| Crystal | Space group | System | measured | Theory | Remark | Result |
|---|---|---|---|---|---|---|
| CrN₂Nb | R3̄m | - | - | r²SCAN | doubtful: it relaxed to a cell whose proportions differ from the given one's by over 8% | D(E) averaged from about 0.2 eV below to about 0.2 eV above EF 0.496 states/eV per atom; mean Fermi speed 4.301 10⁵ m/s; spin polarization ratio near the Fermi energy 35.68 %; maximum local spin moment 2.717 μB |
| S₃SeTaW | P3m1 | -1% (0001) biaxial strain | - | PBE+D3(BJ) | - | D(E) averaged from about 0.2 eV below to about 0.2 eV above EF 0.434 states/eV per atom; E_strain 3.474 meV per atom; half-trace of the in-plane stress tensor (compression negative) -2.800 GPa |
| O₃PbSi | Pm3̄m | (111) in-plane biaxial strain of +1.6%, no out-of-plane cell relaxation | - | HSE06@PBE | - | calculated band-gap energy 2.15 eV |
| rhombohedral LaGaO3 | R-3c | - | - | PBEsol | doubtful | reciprocal of the direction-averaged inverse hole effective mass 1.270 m₀ |
| Ga2AlAs3 | Imm2 | -0.8% uniaxial strain along [010] | - | SevenNet-0 (machine-learned potential) | - | average volume per atom 23.6 Å3/atom |
| AgF₄Mn | Pbcn | - | - | r²SCAN | - | maximum local spin moment 3.820 μB |
| Ge₄NbZr | F222 | - | - | r2SCAN+rVV10 | doubtful: it includes the strain energy of another functional's geometry | formation enthalpy -0.46 eV per atom |
| FeSe | - | two-dimensional crystal, biaxial strain ε∥ = +0.5% | - | PBE | doubtful | work function φ 4.37 eV |
| ordered ZrI₁.₅Br₁.₅ | Pm | - | - | PET-OMat-S+D3(BJ) (machine-learned potential) | - | shear modulus (VRH average) 9.21 GPa; VRH Young's modulus 22.96 GPa |
| Al₂LaO₆Y | Imm2 | - | - | MACE-MPA-0 (machine-learned potential) | - | shear modulus (VRH average) 108.0 GPa; VRH Young's modulus 271.6 GPa |
| Cd₅Pd₅Sr₂ | P6̄m2 | +2.4% (0001) biaxial strain | - | PBE | - | strain along the (0001) plane normal -1.877 % |
| CdI2-type MgI2 | P-3m1 | -0.8% biaxial strain in the (0001) plane | - | optB88-vdW | - | lowest ω_opt(Γ) (< 0 if imaginary) 66.16 1/cm |
| HfN₃W₂ | P2/m | - | - | r²SCAN | - | D(E) averaged from about 0.4 eV below to about 0.4 eV above EF 0.495 states/eV per atom |
| ReSTe | P6̄m2 | under 8 GPa | - | PBEsol | - | magnetization M 0.00 Bohr magnetons per atom |
| C₇Sn | P4̄3m | - | - | GFN1-xTB (tight binding) | - | CBM effective mass 0.43 m₀ |
| Se₂Sn | - | two-dimensional crystal, cell parameters taken from SnS₂ | - | r²SCAN | - | ionization potential (IP) 5.89 eV |
| Y2TaNbO8 | C2 | -1.5% uniaxial strain along [001] | - | MACE-MPA-0 (machine-learned potential) | - | E_strain 2.061 meV per atom; longitudinal stress in uniaxial tension (+) or compression (−) -3.456 GPa |
| TiMoSe3Te | - | sheet | - | PET-OMat-S (machine-learned potential) | - | formation enthalpy -0.69 eV per atom |
| CsCl-type RuSc | - | under 8 GPa | - | PBE | - | D(E) averaged from about 0.2 eV below to about 0.2 eV above EF 0.856 states/eV per atom; mean Fermi speed 5.485 10⁵ m/s |
| GaP | Pa3̄ | - | GaP (F-43m): highest zone-centre phonon = 364.8 cm⁻¹ (far-infrared ellipsometry) | PBEsol | without LO-TO splitting | maximum zone-center phonon frequency (no LO-TO splitting) 369 1/cm |
| InMnO₃ | P6₃/mmc | cell parameters taken from InCoO₃ | InMnO3 (P63cm): ordered moment = 3.25 μB (for Mn, at 1.5 K, by neutron diffraction, on a powder) | PBEsol | - | D(E) averaged from about 0.2 eV below to about 0.2 eV above EF 0.163 states/eV per atom; spin polarization ratio near the Fermi energy -18.28 %; maximum local spin moment 3.316 μB |
| RuPt | R-3m | - | - | PET-MAD-S 1.6 (machine-learned potential) | - | average volume per atom 14.3 Å3/atom |
| LaScNb2O8 | I-4 | -1.5% uniaxial strain along [001] | - | PBEsol | - | unit-cell parameter a 5.206 Å; c-axis lattice parameter 10.75 Å; crystallographic density Dx 5.673 g cm⁻³; mean nearest-neighbour distance 1.952 Å; shortest Nb–neighbor distance in the first coordination shell 1.872 Å; largest Nb–ligand distance in the first coordination shell 1.880 Å |
| FeLa₂O₆Si | P1̄ | - | - | PBE+U | - | maximum local spin moment 3.720 μB |
| TiSn3S4Se4 | C2/m | - | - | r²SCAN | - | unit-cell parameter a 12.61 Å; lattice parameter b 7.694 Å; c-axis lattice parameter 7.323 Å; crystallographic density Dx 4.760 g cm⁻³; mean nearest-neighbour distance 2.561 Å; conventional unit-cell parameter β 123.6 ° |
| O₁₆SrV₆ | Amm2 | - | - | PBE+U | - | unit-cell parameter a 3.637 Å; lattice parameter b 10.12 Å; c-axis lattice parameter 14.58 Å |
| rock salt CsH | - | - | band gap = 4.4 eV (at zero pressure) | PBEsol | - | calculated band-gap energy 2.05 eV |
| NaWO3 | Pm-3m | - | volume = 11.50 Å³/atom (diffraction) | r²SCAN | - | average volume per atom 11.7 Å3/atom |
| Fe5Co6Pt2Cu | P4mm | - | - | PBE | - | D(E) averaged from about 0.4 eV below to about 0.4 eV above EF 0.742 states/eV per atom; spin polarization ratio near the Fermi energy -53.06 %; maximum local spin moment 2.711 μB |
| O₃PbZr | P4mm | - | - | GW (G0W0@PBE) | - | calculated direct gap Eg,dir 3.276 eV |
| hexagonal BiNa₃ | P6₃/mmc | - | - | PET-OMat-S (machine-learned potential) | - | lowest ω_opt(Γ) (< 0 if imaginary) 30.34 1/cm |
| C₂Hf₃NTa₃ | P3 | - | - | PBEsol | - | average volume per atom 14.4 Å3/atom |